DFT results

| crystal | symmetry | case | method | remark | formation energy [eV per atom] | experiment |
|---|---|---|---|---|---|---|
| Ti2VTa2C5 | R-3m | - | MS2 | doubtful: it includes the strain energy of another functional's geometry | -0.69 | - |
| Ir2Ag2AlAs | P4mm | - | PBE | - | -0.19 | - |
| Ca2CrAs2O9 | P21/m | - | PBE+U | - | -2.38 | - |
| YAlN2 | R-3m | - | LDA | doubtful: it includes the strain energy of another functional's geometry | -1.65 | - |
| AlBNSb | P-6m2 | - | rVV10 | doubtful: it relaxed to a cell whose proportions differ from the given one's by over 8% | 0.26 | - |
| Rb4NiCr2O6 | C2/m | - | PBE+U | - | -1.61 | - |
| W2TiSnS8 | P-6m2 | - | r2SCAN+rVV10 | doubtful: it includes the strain energy of another functional's geometry | -0.83 | - |
| InGaO3 | C2/m | - | r2SCAN+D4 | doubtful: it includes the strain energy of another functional's geometry | -1.91 | - |
| La2ScAlO6 | P4/mmm | - | PBE | - | -3.29 | - |
| NaS | F-43m | - | SevenNet-l3i5 (machine-learned potential) | - | -0.21 | Na2S2 (P-62m): formation enthalpy -94.9 kcal/mol (298 K) |
| ZrPt7Si5Ge3 | Pm | - | MS2 | doubtful: it includes the strain energy of another functional's geometry | -0.52 | - |
| SrGa2As2 | P21/c | - | WC | doubtful: it includes the strain energy of another functional's geometry | -0.66 | - |
| MgReS4 | P2/m | - | PBEsol | - | -0.55 | - |
| CsNaF2 | R-3m | - | SevenNet-0 (machine-learned potential) | - | -2.55 | - |
| InGa2PAs2 | P3m1 | - | PBE | doubtful: it includes the strain energy of another functional's geometry | -0.28 | - |
| Mn5Rh6CoC3 | Pmma | - | PBE | - | 0.16 | - |
| CrNi2B3 | Amm2 | - | WC | doubtful: it includes the strain energy of another functional's geometry | -0.37 | - |
| KBiHf2O6 | P4/mmm | - | PBE | - | -2.64 | - |
| Sn2ZrGeO8 | Pmm2 | - | PBE | - | -1.87 | - |
| Fe4Ni | Fmmm | - | r2SCAN | doubtful: it includes the strain energy of another functional's geometry | 0.01 | - |
| KCdSb | P63mc | - | r2SCAN+rVV10 | doubtful: it includes the strain energy of another functional's geometry | -0.38 | - |
| ordered PbS0.5Se0.5 | Fd-3m | - | MACE-MPA-0 (machine-learned potential) | - | -0.56 | - |
| L10 PdNi | - | - | PET-OMat-S (machine-learned potential) | - | 0.02 | - |
| M'-YTaO4 | P2/c | started as Pc | PBE | doubtful: it includes the strain energy of another functional's geometry | -3.34 | formation enthalpy -2067 kJ/mol (M' monoclinic, powder, 298 K, oxide melt solution calorimetry with literature oxide enthalpies) |